DFT results

GGA-PBEsol gives NbMo2 [I4/mmm] a lowest optical phonon frequency at Γ (imaginary shown as negative) of 193.8 cm⁻¹, a phonon-limited in-plane resistivity ρab at 300 K of 4.513 μΩ cm, a 300 K lattice-scattering resistivity along c of 5.478 μΩ cm, an e-ph coupling constant of 0.284 and a conduction-electron mean free path at 300 K of 17.87 nm.

GGA-PBEsol predicts that body-centered tetragonal In has an in-plane ρ0 × λ (⊥ c) of 6.688 10⁻¹⁶ Ω m² and a ρ0λ along c of 7.515 10⁻¹⁶ Ω m².

LAK gives LuRu2Si2 [I4/mmm] a near-Fermi-level density of states (DOS, window half-width ≈ 0.2 eV) of 0.468 states/eV per atom.

GGA-PBEsol predicts that vacancy-ordered double perovskite Cs2SnCl6 (pressurized to 4.5 GPa) has a V/N of 25.2 Å^3/atom. Experiment gives Cs2SnCl6 (Fm-3m) at ambient pressure a volume of 30.97 Å³/atom (diffraction).